DFT (LDA) run on Hf1 S1 Se1 (space group No. 156), two-dimensional crystal, 4 ML finished: calculated energy gap = 0.5 eV
DFT-PBE run on Pt-Ag-Cu-Al compound Pt2AgCu4Al3 (space group No. 8), (010) face, 4.2 Å slab finished: calculated energy gap = 0.0 eV
DFT-HSE06 run on scandium aluminum nitride ScAlN2 (space group No. 160) finished: calculated energy gap = 4.2 eV
GLLB-SC run on 2H beta-GaSe, two-dimensional crystal, 3 ML finished: calculated energy gap = 2.1 eV; vs experiment: GaSe (P63/mmc): band gap 3.5 eV (film, doped, 1 layer, 77 K, scanning tunnelling spectroscopy)
DFT-PBEsol run on orthorhombic NaTaO3 (space group Pnma), (001) surface, 10.9 Å film finished: calculated energy gap = 2.9 eV; vs experiment: bulk NaTaO3 (orthorhombic perovskite, Pnma): band gap 4.0 eV
DFT-PBEsol run on gallium aluminum phosphide GaAl2P3 (space group No. 156), (11-20) face, 5.8 Å slab finished: calculated energy gap = 0.4 eV
mBJ run on Li1 N1 O3 (space group No. 167) finished: calculated energy gap = 5.0 eV
DFT-HSE06 run on ScAlGa2S6 (space group R3) finished: calculated energy gap = 2.3 eV
r2SCAN+D3(BJ) run on TaWS4 (space group Pm), sheet, 1 layer finished: calculated energy gap = 0.0 eV
DFT-PBE run on gallium indium oxide GaInO3 (space group No. 148), (0001) face, 14.1 Å slab finished: calculated energy gap = 1.8 eV; vs experiment: bulk GaInO3 (β-Ga2O3 type, C2/m): band gap 3.3 eV (approximate)
DFT-r2SCAN run on platinum nickel silicide PtNiSi2 (space group No. 31), (100) face, 5.2 Å slab finished: calculated energy gap = 0.0 eV
DFT-PBEsol run on C1 Si2 (space group No. 164), (10-10) face, 5.5 Å slab finished: calculated energy gap = 0.0 eV
HSE06@PBE run on ZrMo2O8 (space group P-3m1), sheet, 2 layers finished: calculated energy gap = 5.0 eV
HSE06@PBE run on B1 LiCl, (110) face, 16.1 Å slab finished: calculated energy gap = 6.4 eV; vs experiment: bulk LiCl (rock salt, Fm-3m): band gap 9.4 eV (mostly low-temperature values)
r2SCAN0 run on Ge1 I2 Y2 (space group No. 166), two-dimensional crystal, 3 ML finished: calculated energy gap = 1.4 eV
DFT-HSE06 run on normal spinel MgIn2S4 finished: calculated energy gap = 2.7 eV